Computed values

ordered In₀.₇₅Al₀.₂₅P₀.₅As₀.₅ (P3m1, trigonal), -4.5% strain along [1-100], no Poisson relaxation by HSE06 (remark: without LO-TO splitting) -> highest phonon wavenumber at q = 0 (without LO–TO splitting) 401 cm⁻¹
BaGa₃Mg (I4mm, tetragonal) by HSE06 -> density of states within about 0.2 eV of the Fermi energy 0.340 states/eV per atom
Mn₂CoPt₉ (P-3m1, trigonal) by PET-OMat-S (machine-learned potential) (remark: not the ground state) -> enthalpy of formation -0.3 eV atom⁻¹
RbAuS₂ (P4/mbm, tetragonal) by WC (remark: doubtful) -> hole effective mass (harmonic mean over directions) 8.751 m0
Sr₆AgN (C2/m, monoclinic) by PBEsol -> volume per atom 38 Å3/atom
Ba₃TiS₄O (R3m, rhombohedral) by r2SCAN -> enthalpy of formation -2.3 eV atom⁻¹
Ba₂CN₂BrI (Cm, monoclinic), 1.5 GPa by r2SCAN (remark: without LO-TO splitting) -> highest phonon wavenumber at q = 0 (without LO–TO splitting) 2013 cm⁻¹
Pt₅Pd (P4/mmm, tetragonal) by LAK -> computed bandgap 0.0 eV
ZrTiTe4 (P2/m) by r²SCAN+D3(BJ) -> volume per atom 29 Å3/atom
CsCl-type potassium hydride by r2SCAN (remark: doubtful) -> volume per atom 19 Å3/atom [experimental value: KH (Fm-3m): volume = 23.15 Å³/atom (diffraction)]
NbWPd2 (Pmmm) by PBEsol -> polycrystalline longitudinal elastic wave velocity vl 5.412 km s⁻¹, transverse sound velocity vt of the polycrystalline aggregate 2.841 km s⁻¹, Debye temperature ΘD from the average sound velocity 381.1 K
lithium aluminum selenide (I-42d, tetragonal) by PBEsol -> volume per atom 23 Å3/atom
TaW₂CN₂ (Cm, monoclinic) by r2SCAN -> volume per atom 10 Å3/atom
MgMoCu2 (P4/mmm) by TM -> density of states within about 0.2 eV of the Fermi energy 0.466 states/eV per atom, mean Fermi velocity ⟨vF⟩ 5.365 10⁵ m/s
Au₃Cu (Cmmm, orthorhombic) by HSE06 (remark: doubtful: it includes the strain energy of another functional's geometry) -> enthalpy of formation 0.0 eV atom⁻¹ [experimental value: Au3Cu (phase not stated): formation enthalpy = -16.1 kJ/mol (298 K)]
Ca₂CuSi (Amm2, orthorhombic), cell parameters taken from Ca₂IrSi by LAK -> density of states within about 0.2 eV of the Fermi energy 0.627 states/eV per atom, mean Fermi velocity ⟨vF⟩ 3.624 10⁵ m/s
Al₃Ga₃P₄As₂ (P3m1, trigonal) by HSEsol -> computed bandgap 1.8 eV
LaAgSn (P63mc) by PET-MAD-S 1.6 (machine-learned potential) (remark: without LO-TO splitting) -> highest phonon wavenumber at q = 0 (without LO–TO splitting) 142 cm⁻¹
Ba2BiSbO6 (C2/m), +3% uniaxial strain along [100], other dimensions held by rVV10 -> computed min. direct gap 2.298 eV
CaCdAl₈O₁₄ (C2, monoclinic), +1.5% uniaxial deformation along [010] by HISS -> computed min. direct gap 6.094 eV
Hf₃Sc₃Ru₄Ga₂ (I4/mmm, tetragonal) by HSE06 -> density of states within about 0.4 eV of the Fermi energy 0.197 states/eV per atom, modulus of rigidity (Hill average) 92.98 GPa, isotropic Young's modulus in the Voigt–Reuss–Hill (VRH) scheme 231.4 GPa, frequency of the highest optical mode at Γ in the computed cell 301.4 cm⁻¹, energy of mixing ΔE_mix (reference states: Sc₃Ru₂Ga and Hf₃Ru₂Ga, both in space group P4/mmm) -83.52 meV per atom, ν (Hill average) 0.245
GdNi2B2C (I4/mmm) by PBEsol+U -> volume per atom 11 Å3/atom
ZrAu (P4/mmm, tetragonal) by PBEsol -> volume per atom 19 Å3/atom
MgSnTeO₆ (P312, trigonal) by r2SCAN (remark: doubtful) -> hole effective mass (harmonic mean over directions) 3.398 m0
Cs₂TlInTe₂ (Pm, monoclinic) by r²SCAN+SOC -> enthalpy of formation -0.8 eV atom⁻¹
Si2GeSn (Cm), -1% uniaxial strain along [010] by r2SCAN (remark: doubtful: the gap is so narrow that the bands may be crossed or inverted) -> computed min. direct gap 0.375 eV
CsK3H4S4 (R3m) by PBEsol -> hole effective mass (harmonic mean over directions) 0.948 m0, C11 23.04 GPa, C12 15.80 GPa, C13 8.68 GPa, C33 15.25 GPa, C44 8.47 GPa
Fe₅S₄ (I4/m, tetragonal) by PET-OMat-S (machine-learned potential) (remark: doubtful: it relaxed to a cell whose proportions differ from the given one's by over 8%) -> enthalpy of formation -0.3 eV atom⁻¹
ZnInGaTe2S2 (P1) by r2SCAN -> conduction-band effective mass 0.17 m0
Ra2Be4AsP3 (Amm2) by HSE06 -> enthalpy of formation -0.7 eV atom⁻¹
NiAs-type titanium(II) sulfide, under +1.5% shear between [11-20] and [1-100] by vdW-DF2 (remark: without LO-TO splitting) -> highest phonon wavenumber at q = 0 (without LO–TO splitting) 304 cm⁻¹
ordered Al₀.₂₅Ga₀.₇₅P (Amm2, orthorhombic) by PBEsol -> static εr 12